First-principles data

WC run on GeSe (R3̄m), two-dimensional structure, 3-layer finished: calculated smallest direct gap = 0.751 eV [lab value: GeSe (Pnma): smallest direct gap = 1.52 eV (nanostructure, 4 layers, diffuse reflectance)]
HSE06 run on Ti₃Ni₅ (P4/mmm), (110)-oriented surface, film thickness 6.5 Å (remark: doubtful: it includes the strain energy of another functional's geometry) finished: surface energy = 1.98 J/m2
r²SCAN run on LaAu₂GaSn (P4/nmm), (100)-oriented surface, film thickness 6.8 Å finished: work function = 3.97 eV
r²SCAN+D3(BJ) run on SrCeN₂ (R3̄m), (112̄0)-oriented surface, film thickness 10.8 Å finished: electron affinity = 1.33 eV
r²SCAN run on Ag₄GeSb₃ (Pm3̄m) finished: formation energy = 0.28 eV/atom
rVV10 run on Hf2Zr2NbS10 (P3m1), I substituting for S (site 4 of 10), 1 in 30 finished: density of states within about 0.4 eV of the Fermi level = 0.313 states/eV per atom
DSH run on NaInSe2 (R-3m) finished: calculated band gap = 2.33 eV
r²SCAN run on ZrTiPt₂Si₂ (Pmc2₁) finished: lattice constant a = 3.854 Å, lattice constant b = 7.454 Å, lattice constant c = 6.509 Å
HSE06 run on Mg₃HfNi₈ (Cm), neutral Ni_{Mg} center (next to 3 Hf, 1 Mg and 12 Ni), calculated in a cell of 36 atoms finished: density of states within about 0.4 eV of the Fermi level = 0.562 states/eV per atom
SevenNet-0 (machine-learned potential) run on HfWO₄ (Cmmm) (remark: doubtful: it relaxed to a cell whose proportions differ from the given one's by over 8%) finished: volume = 12.5 Å³/atom
PBEsol run on Zr₅Sb₃Se (P6₃/mcm), S_{Se} center, substitution level 1/4 finished: substitution energy = -1.07 eV
BEEF-vdW run on SnSi3C2Ge2 (Fmm2) finished: density of states within about 0.2 eV of the Fermi level = 0.252 states/eV per atom